First-principles data

We ran r2SCAN meta-GGA on intermetallic V$_2$W$_3$ in R-3m, No. 166 and found that its density of states within about 0.2 eV of the Fermi level is 0.535 states/eV per atom, its Drude plasma energy (mean over directions) is 5.836 eV, its Drude plasma energy (in the basal plane) is 6.006 eV, its Drude plasma energy (along c) is 5.480 eV, its resistivity times mean free path, ρλ (in the basal plane) is 9.290 10⁻¹⁶ Ω m² and its resistivity times mean free path, ρλ (along c) is 11.26 10⁻¹⁶ Ω m².
We ran r2SCAN meta-GGA on L12 NbZn3 in Pm-3m and found that its density of states within about 0.2 eV of the Fermi level is 0.332 states/eV per atom and its mean Fermi velocity is 5.667 10⁵ m/s.
We ran DFT (PBEsol) on intermetallic Mo$_3$Ru in P4/mmm, No. 123 and found that its density of states within about 0.2 eV of the Fermi level is 1.162 states/eV per atom, its mean Fermi velocity is 3.543 10⁵ m/s, its shear modulus (Hill average) is 104.5 GPa, its Young's modulus (Hill average) is 279.6 GPa, its elastic constant C11 is 415.0 GPa and its elastic constant C12 is 231.2 GPa.
When HfMoCN in Pmn2$_1$, No. 31 is calculated with DFT (PBEsol), the density of states within about 0.2 eV of the Fermi level is 0.502 states/eV per atom, the shear modulus (Hill average) is 162.0 GPa, the Young's modulus (Hill average) is 407.2 GPa, the Poisson's ratio (Hill average) is 0.257, the longitudinal speed of sound in a polycrystal is 6.669 km/s and the transverse speed of sound in a polycrystal is 3.815 km/s.
We ran WC on intermetallic Zr$_5$Nb$_3$ in P4/mmm, No. 123 and found that its density of states within about 0.2 eV of the Fermi level is 1.819 states/eV per atom.
When yttrium hafnium niobium silicide (Y$_2$HfNbSi$_2$) in P-4m2, No. 115 (fixed Y$_2$TaNbSi$_2$ cell) is calculated with r2SCAN+D3(BJ)-ATM, the density of states within about 0.2 eV of the Fermi level is 0.846 states/eV per atom.
When intermetallic Pt$_6$AuMn in Fm-3m, No. 225 is calculated with HSE06 hybrid DFT (remark: not the ground state; doubtful), the density of states within about 0.2 eV of the Fermi level is 0.516 states/eV per atom.
When Si$_3$CSn$_2$ in Imm2, No. 44 (+0.75% (100) biaxial strain) is calculated with r2SCAN meta-GGA, the density of states within about 0.2 eV of the Fermi level is 0.135 states/eV per atom, the energy relative to the unstrained cell is 1.302 meV/atom and the mean in-plane stress, positive in tension is 1.268 GPa.
We ran WC on iridium antimonide (IrSb$_2$) in Fm-3m, No. 225 and found that its density of states within about 0.2 eV of the Fermi level is 0.486 states/eV per atom and its mean Fermi velocity is 7.015 10⁵ m/s.
We ran DFT-LDA on YAuAl2 in Cmcm and found that its density of states within about 0.2 eV of the Fermi level is 0.346 states/eV per atom.
When SnGe in P-6m2 (-3% uniaxial strain along [0001], other dimensions held) is calculated with r2SCAN meta-GGA, the density of states within about 0.2 eV of the Fermi level is 0.034 states/eV per atom, the energy relative to the unstrained cell is 11.29 meV/atom and the uniaxial stress, positive in tension is -4.097 GPa.
When Sc2AuCuGe2 in P3m1 is calculated with vdW-DF3-opt2, the density of states within about 0.2 eV of the Fermi level is 0.245 states/eV per atom.
When intermetallic TaAu$_3$ in Pmmn, No. 59 is calculated with DFT-LDA, the density of states within about 0.2 eV of the Fermi level is 0.321 states/eV per atom.
We ran r2SCAN meta-GGA on intermetallic Mo$_4$WRu$_3$ in P4/mmm, No. 123 and found that its density of states within about 0.2 eV of the Fermi level is 1.164 states/eV per atom.
We ran optB86b-vdW on intermetallic CdAu$_2$Sn in Pm, No. 6 (fixed MgAu$_2$Sn cell) and found that its density of states within about 0.2 eV of the Fermi level is 0.315 states/eV per atom and its mean Fermi velocity is 9.311 10⁵ m/s.
We ran DFT-LDA on hafnium zirconium carbide (HfZrC) in P3m1, No. 156 and found that its density of states within about 0.2 eV of the Fermi level is 0.637 states/eV per atom and its mean Fermi velocity is 3.060 10⁵ m/s.
We ran WC on strontium calcium nitride (SrCaN$_4$) in C2, No. 5 (+1% [010] uniaxial strain) and found that its density of states within about 0.2 eV of the Fermi level is 0.442 states/eV per atom, its energy relative to the unstrained cell is 0.248 meV/atom and its uniaxial stress, positive in tension is 0.508 GPa.
When titanium zinc indium nitride (Ti$_4$ZnInN$_2$) in P-6m2, No. 187 (-3% [1-100] uniaxial strain) is calculated with rMS-RPBEl, the density of states within about 0.2 eV of the Fermi level is 0.455 states/eV per atom.
We ran r2SCAN+D3(BJ)-ATM on intermetallic Ta$_5$V in P4/mmm, No. 123 (-1.5% [110] uniaxial strain) and found that its density of states within about 0.2 eV of the Fermi level is 1.395 states/eV per atom, its energy relative to the unstrained cell is 1.773 meV/atom and its uniaxial stress, positive in tension is -2.377 GPa.
We ran r2SCAN meta-GGA on intermetallic MoVIr$_2$ in P4/mmm, No. 123 and found that its density of states within about 0.2 eV of the Fermi level is 0.835 states/eV per atom, its mean Fermi velocity is 4.717 10⁵ m/s, its Drude plasma energy (mean over directions) is 7.276 eV, its Drude plasma energy (in the basal plane) is 7.654 eV, its Drude plasma energy (along c) is 6.454 eV and its resistivity times mean free path, ρλ (mean over directions) is 6.036 10⁻¹⁶ Ω m².
When titanium copper boride (TiCuB) in Cmcm, No. 63 (-0.75% (001) biaxial strain) is calculated with r2SCAN+D3(BJ), the density of states within about 0.2 eV of the Fermi level is 0.322 states/eV per atom, the energy relative to the unstrained cell is 1.553 meV/atom and the mean in-plane stress, positive in tension is -3.111 GPa.
When strontium iron oxide (Sr$_3$Fe$_2$O$_5$) in Immm, No. 71 (P = 4 GPa) is calculated with r2SCAN+rVV10, the density of states within about 0.2 eV of the Fermi level is 0.220 states/eV per atom, the spin polarisation near the Fermi level is -66.69 % and the largest spin moment on one atom is 3.212 μB. Measurements on Sr3Fe2O5 (Immm) at ambient pressure find an ordered moment of 2.76 μB (for Fe, 1.4 K, neutron powder diffraction).
We ran LAK on palladium silver oxide (PdAgO$_2$) in Pmmm, No. 47 and found that its density of states within about 0.2 eV of the Fermi level is 0.414 states/eV per atom and its mean Fermi velocity is 3.268 10⁵ m/s.
When 1T-TaS$_2$ is calculated with TM, the density of states within about 0.2 eV of the Fermi level is 0.517 states/eV per atom and the mean Fermi velocity is 5.156 10⁵ m/s.